Simulation summary

crystal & space group & case & method & remark & result & experiment \\
\hline
InGaSb2 & P3m1 & (11-20) surface, 4.4 Å film & PBE+D3(BJ) & - & electron affinity χ 3.54 eV & - \\
dhcp Co & P6_3/mmc & - & EAM (force field) & - & cell volume per atom 11.2 Å3/atom & Co (Fm-3m): volume 11.17 Å³/atom (diffraction) \\
IrRu2MoO8 & Pm & - & GGA-PBEsol & doubtful: the cell isn't fully relaxed & cell volume per atom 10.6 Å3/atom & - \\
GaInPAs & P3m1 & point defect Ge_Ga (next to 4 As), 1 of 9 replaced & GGA-PBE & doubtful & net μ_spin per cell 0.079 Bohr magnetons; highest spin moment of any atom 0.012 Bohr magnetons & - \\
CuAu2 & P-3m1 & - & GGA-PBEsol & - & electronic DOS in a window of about ±0.4 eV centered on the Fermi energy 0.271 states/eV per atom & - \\
2H-WTe2 & - & ultrathin sheet, 2 layers thick & HSE06@PBE & - & electron affinity χ 3.30 eV & - \\
AlTh2 & I4/mcm & (101) face, 11.2 Å thin film & PET-MAD-S 1.6 (machine-learned potential) & - & γ_surf 1.26 J m⁻² & - \\
R8 Ge & R-3 & - & GGA-PBE & - & electronic DOS in a window of about ±0.4 eV centered on the Fermi energy 0.137 states/eV per atom & - \\
ordered InP0.5As0.5 & P2_13 & (001) face, 7.4 Å thin film & r²SCAN & doubtful: the cells may differ in a second way, such as a distortion that only some of them made, so their differences needn't come from the stated change & electron affinity χ 3.87 eV & - \\
Ag3Au & - & film with its surfaces parallel to the (0001) planes, ≈10-Å-thick layer & GGA-PBE & doubtful & electronic DOS in a window of about ±0.2 eV centered on the Fermi energy 0.207 states/eV per atom & - \\
AlGa2ScN4 & P-42m & point defect C_N, 25% C doping & mBJ & doubtful & computed widest gap in the density of states around E_F 1.722 eV & - \\
Sn4AgAuPd4 & Pm & - & PET-OMat-S (machine-learned potential) & - & Hill-averaged shear modulus G_H 21.23 GPa; VRH-averaged elastic modulus E 59.40 GPa; ν_H 0.399 & - \\
TaSi4C5 & R3m & B substituting for C (site 5 of 5), 20% B & r²SCAN & - & electronic DOS in a window of about ±0.4 eV centered on the Fermi energy 0.253 states/eV per atom & - \\
RhNiAl2 & P4/mmm & - & GGA-PBEsol & - & cell volume per atom 12.6 Å3/atom & - \\
Ga2Al2TeSeS2 & - & ultrathin sheet & SCAN & doubtful: it includes the strain energy of another functional's geometry & alloy formation energy referenced to the corresponding Ga4TeSeS2 and Al4TeSeS2 sheets -26.46 meV per atom & - \\
ordered Zr0.75Ti0.25S2 & - & ultrathin sheet & SCAN & doubtful: it includes the strain energy of another functional's geometry & ΔH_f -1.70 eV per atom & - \\
In6SbP3As2 & P3m1 & - & GGA-PBE & - & cell volume per atom 29.1 Å3/atom & - \\
As2S3 & P-1 & - & PBE+D3(BJ) & - & ΔH_f -0.19 eV per atom & As2S3 (phase not stated): formation enthalpy -20 kcal/mol, or -0.173 eV/atom (298 K) \\
Co4Fe3 & I4mm & - & r²SCAN & - & electronic DOS in a window of about ±0.4 eV centered on the Fermi energy 0.605 states/eV per atom; electron spin polarization in an energy window around E_F -58.25 %; highest spin moment of any atom 2.887 Bohr magnetons & - \\
FeB-type LaSi & Pnma & (010) face, 5.9 Å thin film & GGA-PBEsol & - & computed energy band gap 0.00 eV & bulk LaSi (Pnma): band gap 0 eV (a metal, no gap) \\
alpha-quartz GeO2 & P3_121 & (0001) face, 7.6 Å thin film & LDA & - & ionization potential 8.51 eV & - \\
TlNi2Se2 & I4/mmm & (101) face, 11.0 Å thin film & r²SCAN & - & electronic DOS in a window of about ±0.2 eV centered on the Fermi energy 0.810 states/eV per atom & - \\
Ir3Te2Se4 & Cm & - & r²SCAN & - & ΔH_f -0.39 eV per atom & - \\
SnFe3 & Fm-3m & (110) face, 6.3 Å thin film & GGA-PBEsol & - & electronic DOS in a window of about ±0.2 eV centered on the Fermi energy 0.955 states/eV per atom; electron spin polarization in an energy window around E_F -44.27 %; highest spin moment of any atom 2.516 Bohr magnetons & - \\
CuInSe2 & P-4m2 & neutral Se interstitial, 32-atom cell, from the pure elements & GGA-PBEsol & - & energy of formation 1.50 eV & - \\
In2SeS & P-3m1 & - & revPBE+D3(BJ) & without LO-TO splitting & top zone-centre optical mode 279 cm-1 & - \\
Heusler Ni2MnSb & - & (110) face, 6.3 Å thin film & LDA & - & work function 4.53 eV & - \\
D022-TiGa3 & I4/mmm & (100) surface, 7.5 Å film & GGA-PBEsol & - & work function 4.43 eV & - \\
low cristobalite (SiO2) & - & (001) face, 8.8 Å thin film & r²SCAN & - & ionization potential 8.45 eV & SiO2 (amorphous): ionisation energy 9.4 eV \\
TaAsP & C2/m & (100) face, 16.1 Å thin film & r²SCAN & - & average nearest-neighbour interatomic distance 2.545 Å; distance between the top and bottom atomic planes of the slab 14.49 Å; separation of the closest pair of atoms 2.413 Å & - \\
wulfenite (MoPbO4) & - & (001) face, 6.2 Å thin film & PET-OMAD-S (machine-learned potential) & - & γ_surf 0.23 J m⁻² & - \\
alpha-cristobalite-like CO2 & P4_12_12 & (001) face, 7.1 Å thin film & r²SCAN & - & ionization potential 9.46 eV & - \\